[PET-MAD-S 1.6 (machine-learned potential)] lead hafnate (R3m): volume per atom = 14.4 Å³ per atom [experiment: PbHfO3 (Pbam): volume 13.97 Å³/atom (diffraction)]
[PET-OMAD-S (machine-learned potential)] Y₂Pt₃PdSi₂ (P3m1): volume per atom = 17.8 Å³ per atom
[DFT-PBEsol] ordered Zr₁.₅Ti₀.₅Pd (Amm2): volume per atom = 18.5 Å³ per atom
[rVV10] CrGa₂Se₄ (P3̄m1): volume per atom = 24.5 Å³ per atom
[DFT-PBEsol] CsRbLa₂O₄ (P6̄m2): volume per atom = 19.9 Å³ per atom
[DFT-r2SCAN] GdZn₂Al₂ (I4/mmm): volume per atom = 18.4 Å³ per atom
[HSE06+D3(BJ)] TiSSe (P6₃mc): volume per atom = 19.4 Å³ per atom
[DFT-HSE06] Cs2LiAlCl6 (Fm-3m), +2.25% biaxial strain in the (111) plane: volume per atom = 27.1 Å³ per atom
[PET-OMAD-S (machine-learned potential)] YSc₃S₄ (Pm3̄m): volume per atom = 18.0 Å³ per atom
[DFT-HSE06] BaCuIn3 (I-4m2): volume per atom = 27.4 Å³ per atom
[DFT-r2SCAN] ordered GaAs₀.₅Sb₀.₅ (P3m1): volume per atom = 25.8 Å³ per atom
[PET-OMAD-S (machine-learned potential)] half-Heusler ZrRhSb: volume per atom = 20.3 Å³ per atom
[MACE-MPA-0 (machine-learned potential)] Mo₄CoSi (I422): volume per atom = 14.1 Å³ per atom
[MS1] NaBe₄As₃ (R3̄m): volume per atom = 16.1 Å³ per atom
[DFT-PBEsol] Rb3AuI4 (Cmmm): volume per atom = 47.2 Å³ per atom
[SevenNet-l3i5 (machine-learned potential)] MgZnHg₄Se₄Te₂ (Cm): volume per atom = 31.0 Å³ per atom
[DFT-PBEsol] BaScGaTe₄ (P4̄2m): volume per atom = 34.9 Å³ per atom
[DFT-HSE06] monoclinic Cu2SiS3 (Cc), +3.6% uniaxial strain along [001]: volume per atom = 18.1 Å³ per atom
[DFT-HSE06] strontium chloride (Pnma): volume per atom = 30.6 Å³ per atom [experiment: SrCl2 (Fm-3m): volume 28.23 Å³/atom (diffraction)]
[DFT-PBEsol] zinc silicon nitride (R3̄m): volume per atom = 8.5 Å³ per atom
[DFT-PBEsol] Au₃Ag₂ (C2/m): volume per atom = 16.8 Å³ per atom
[DFT-HSE06] Pd2InF8 (C2/m): volume per atom = 14.3 Å³ per atom
[DFT-PBEsol] TiRuAl₂ (F4̄3m), +2.4% isotropic strain within the (001) plane: volume per atom = 14.3 Å³ per atom
[r2SCAN+rVV10] Pb₅SiC₂ (R3m): volume per atom = 25.1 Å³ per atom
[HISS] Fr₂CuAgS₄ (Amm2): volume per atom = 37.8 Å³ per atom
[DFT-PBEsol] RbGaH₄ (F4̄3m): volume per atom = 16.9 Å³ per atom
[TPSS] Y₃RuZn₂ (P4/mmm): volume per atom = 21.2 Å³ per atom
[DFT-HSE06] Zr₅Ru (Cmmm): volume per atom = 21.3 Å³ per atom
[DFT-PBEsol] Mn₂AlPb (I4mm): volume per atom = 15.7 Å³ per atom
[PET-MAD-S 1.6 (machine-learned potential)] MgGa₂GeN₄ (I4̄2m): volume per atom = 11.5 Å³ per atom
[DFT-r2SCAN] Al₂GeO₅ (Cmcm): volume per atom = 9.9 Å³ per atom
[r2SCAN+rVV10] B1 indium nitride, uniaxially strained by +0.5% along [111]: volume per atom = 12.6 Å³ per atom [experiment: unstrained InN (P63mc): volume 15.39 Å³/atom (diffraction)]